With GGA-PBEsol, we obtain for Ni2Co5CuAl8 (Amm2) an average volume per atom of 11.6 Å3/atom.
Calculations on In4GaBAs6 (Pm) with GGA-PBEsol yield an average volume per atom of 24.5 Å3/atom.
With PBEsol+D3, we obtain for PbFCl-type BaFI an average volume per atom of 27.5 Å3/atom. Measurements on it find a volume of 28.74 Å³/atom (diffraction).
With HSE06, we obtain for Ti6Cu4In3Pb3 (Amm2) an average volume per atom of 17.8 Å3/atom.
With r²SCAN, we obtain for Ni3PdCu8Si4 (Immm) an average volume per atom of 11.5 Å3/atom.
Calculations on Hf2CSb (P63/mmc) with r²SCAN yield an average volume per atom of 17.3 Å3/atom.
With r²SCAN, we obtain for La4RuZn2 (C2/m) an average volume per atom of 26.0 Å3/atom.
With r²SCAN, we obtain for VNi2Zn3 (P4/mmm) an average volume per atom of 12.2 Å3/atom.